Calculated properties

We ran GGA-PBEsol on an atomically thin sheet of SnHf2S3Se3 (biaxially strained in plane by -3%) and found that its computed band gap is 0.29 eV.
We ran PET-OMat-S (machine-learned potential) on AlYO3 (#62) (-2% strain applied along the [001] axis) and found that its volume is 10.3 Å³ per atom. As measured, unstrained AlYO3 (P63/mmc) has a volume of 12.34 Å³/atom (diffraction).
When SnPbBa2H8 (#99) is calculated with PET-OMat-S (machine-learned potential) (remark: doubtful: it includes the strain energy of another functional's geometry), the formation energy is -0.13 eV per atom.
When LaK3I6 (#225) is calculated with GGA-PBEsol, the formation energy is -1.55 eV per atom.
When zinc-blende GaP (#216) is calculated with PET-OMAD-S (machine-learned potential), the formation energy is -0.40 eV per atom. In experiments on it, the formation enthalpy is -24.8 kcal/mol, or -0.538 eV/atom (sphalerite, 298 K, from cell with red phosphorus, emf).
We ran PET-MAD-S 1.6 (machine-learned potential) on ordered Cd0.5Zn0.5O (#160) ((10-10) in-plane biaxial strain of +3%, no out-of-plane cell relaxation) (remark: without LO-TO splitting) and found that its highest zone-center phonon is 502 cm⁻¹.
When NbPb2ScO6 (#25) (-0.8% strain applied along the [010] axis) is calculated with GGA-PBEsol, the energy relative to the unstrained cell is 0.519 meV/atom and the uniaxial stress, positive in tension is -1.388 GPa.
When In4ZnCdO8 (#216) (+1.5% strain applied along the [001] axis) is calculated with GGA-PBEsol, the computed band gap is 0.97 eV.
We ran GGA-PBEsol on NiCo3 (#221) and found that its density of states within about 0.2 eV of the Fermi level is 1.088 states/eV per atom, its mean Fermi velocity is 2.905 10⁵ m/s, its spin polarisation near the Fermi level is -72.20 %, its largest spin moment on one atom is 1.648 μB and its energy relative to the P2/m structure is 12.92 meV/atom.
When zinc-blende BAs is calculated with LDA, the shear modulus (Hill average) is 133.9 GPa, the Young's modulus (Hill average) is 308.8 GPa, the elastic constant C11 is 290.5 GPa, the elastic constant C12 is 77.38 GPa and the elastic constant C44 is 155.9 GPa. In experiments on it, the shear modulus is 128 GPa (zinc blende, single crystal, from measured elastic constants), the Young's modulus is 388 GPa (cubic, single crystal), the C11 is 285 GPa (zinc blende, single crystal, surface acoustic waves and picosecond ultrasonics), the C12 is 79.5 GPa (zinc blende, single crystal, from C11 and literature bulk modulus) and the C44 is 173 GPa (single crystal, 295 K, picosecond interferometry).
We ran MACE-MPA-0+D3(BJ) (machine-learned potential) on Ti2N2O (#36) (remark: without LO-TO splitting) and found that its highest zone-center phonon is 750 cm⁻¹.
We ran PET-OMat-S (machine-learned potential) on VCoLa2O6 (#123) and found that its volume is 12.0 Å³ per atom.
When ZrMgN2 (#166) is calculated with WC, the shear modulus (Hill average) is 133.1 GPa, the Young's modulus (Hill average) is 321.5 GPa, the elastic constant C11 is 433.7 GPa, the elastic constant C12 is 94.14 GPa and the elastic constant C13 is 67.40 GPa.
We ran LDA on AlBNP (P3m1) (-1% biaxial strain in the (0001) plane) and found that its lowest optical phonon at the zone centre (negative if imaginary) is 185.8 cm⁻¹.
When B2NP (#160) (under biaxial strain of +0.75% in the (0001) plane) is calculated with GFN1-xTB (tight binding), the lowest optical phonon at the zone centre (negative if imaginary) is 281.2 cm⁻¹.
When ZrHfSiO6 (P2) (at 2 GPa) is calculated with HSE06@PBE, the computed band gap is 6.33 eV.
We ran PET-OMat-S (machine-learned potential) on SnPb4Se5 (#139) (under biaxial strain of +1.5% in the (001) plane) and found that its volume is 30.4 Å³ per atom.
We ran GGA-PBEsol on ordered HgS0.5Se0.5 (#115) (in the Cd2SSe lattice) and found that its bulk modulus is 67 GPa.
When t-HfO2 is calculated with PW91, the computed smallest direct gap is 4.784 eV. Experiment gives HfO2 (monoclinic, P21/c) a smallest direct gap of 5.61 eV (powder, 300 K, diffuse reflectance).
When GaFe3N (#221) is calculated with r²SCAN (remark: doubtful: a missing or small moment may come from starting with too little spin, or none), the density of states within about 0.2 eV of the Fermi level is 0.711 states/eV per atom.
When Fe3GaBi (R-3m) is calculated with GGA-PBE, the volume is 15.5 Å³ per atom.
When InBN2 (#189) is calculated with rev-vdW-DF2, the density is 5.134 g/cm³, the mean distance to the nearest neighbour is 1.636 Å, the lattice constant a is 5.272 Å, the lattice constant c is 6.194 Å and the mean distance from the In site to its 3 nearest neighbours is 2.039 Å.
When an atomically thin sheet of GeSb2Te4 (uniaxially strained in-plane by -0.5%, normal to a shortest lattice vector) is calculated with HSE06@PBE (remark: doubtful), the electron affinity is 4.00 eV.
We ran GGA-PBE on CuGaSSe (Aem2) and found that its volume is 21.2 Å³ per atom.